Simulation summary

Calculations on copper zinc tin sulfide (Pmn2$_{1}$) (+1.2% biaxial strain in the (010) plane) with SevenNet-l3i5 (machine-learned potential) yield a strain-induced change in total energy of 1.925 meV atom⁻¹ and an average in-plane stress (tensile positive) of 1.253 GPa. With MACE-MPA-0 (machine-learned potential), we obtain for T′-La2CuO4 (I4/mmm) (-0.8% biaxial strain in the (100) plane) a strain-induced change in total energy of 1.079 meV atom⁻¹ and an average in-plane stress (tensile positive) of -1.480 GPa. Calculations on SrPtCd$_{6}$ (P4/mmm) with MACE-MPA-0 (machine-learned potential) yield a bulk modulus of 37 GPa. With MACE-MPA-0 (machine-learned potential), we obtain for IrNi$_{7}$ (Fm-3m) (+3% uniaxial strain along [001]) a strain-induced change in total energy of 5.980 meV atom⁻¹ and a uniaxial stress (+ tensile, − compressive) of 5.747 GPa. Calculations on VSnTeS$_{2}$Se (Cm) (on the lattice of NbSnTeS2Se) with DFT (LDA) yield a mean density of states in a window of roughly ±0.4 eV centred on E$_{F}$ of 0.623 states/eV per atom, a spin polarization near the Fermi level of 36.95 % and a maximum local spin moment of 0.967 Bohr magnetons. With SevenNet-0 (machine-learned potential), we obtain for LiLu$_{2}$OsO$_{6}$ (P2$_{1}$/c) a polycrystalline shear modulus in the Voigt-Reuss-Hill approximation of 42.29 GPa, a Hill-averaged Young's modulus of 110.4 GPa, a polycrystalline Poisson's ratio ν (Hill average) of 0.305, a polycrystalline longitudinal elastic wave velocity v$_{l}$ of 3.999 km/s, a transverse sound velocity v$_{t}$ of the polycrystalline aggregate of 2.118 km/s and a θ$_{D}$^el of 313.8 K. Calculations on PrScOS$_{2}$ (P4/nmm) with DFT-HSE06 yield a calculated band gap of 0.00 eV. With PET-OMat-S (machine-learned potential), we obtain for Cd$_{4}$Pd$_{6}$SnPb (C2/m) a polycrystalline shear modulus in the Voigt-Reuss-Hill approximation of 22.39 GPa, a Hill-averaged Young's modulus of 62.53 GPa, a polycrystalline Poisson's ratio ν (Hill average) of 0.396, a polycrystalline longitudinal elastic wave velocity v$_{l}$ of 3.486 km/s, a transverse sound velocity v$_{t}$ of the polycrystalline aggregate of 1.445 km/s and a θ$_{D}$^el of 184.9 K. Calculations on HfSnSe$_{4}$ (P-3m1) (+1% biaxial strain in the (0001) plane) with r²SCAN+D3(BJ) yield a calculated lowest direct band-gap energy E$_{dir}$ of 1.392 eV. Calculations on Cs$_{4}$Pb$_{4}$I$_{3}$Cl$_{9}$ (Pm) (+3% biaxial strain in the (100) plane, other dimensions held) with M05-2X yield a calculated lowest direct band-gap energy E$_{dir}$ of 5.998 eV. With DFT-PBEsol, we obtain for La$_{4}$Pb$_{3}$ (R-3) an atomic volume of 32.9 A^3/atom. As measured, La4Pb3 (I-43d) has a volume of 33.81 Å³/atom (diffraction). With BEEF-vdW, we obtain for VSn$_{4}$S$_{6}$Se$_{4}$ (P3m1) a calculated band gap of 0.00 eV. Calculations on W2CrSe4Te2 (P3m1) (+1.5% biaxial strain in the (0001) plane) with evGW@r²SCAN yield a calculated lowest direct band-gap energy E$_{dir}$ of 0.538 eV. Calculations on VPtS2Se2 (Pm) with vdW-DF-cx yield a net magnetic moment μ of 0.16 μ_B/atom. Calculations on ZrTa$_{2}$Fe$_{3}$ (P4/mmm) (spins ferromagnetic) with DFT-PBEsol yield an E$_{form}$ of -0.20 eV/atom. With DFT-HSE06, we obtain for Li$_{3}$MgRh$_{4}$Zn$_{4}$ (Cm) an atomic volume of 13.6 A^3/atom.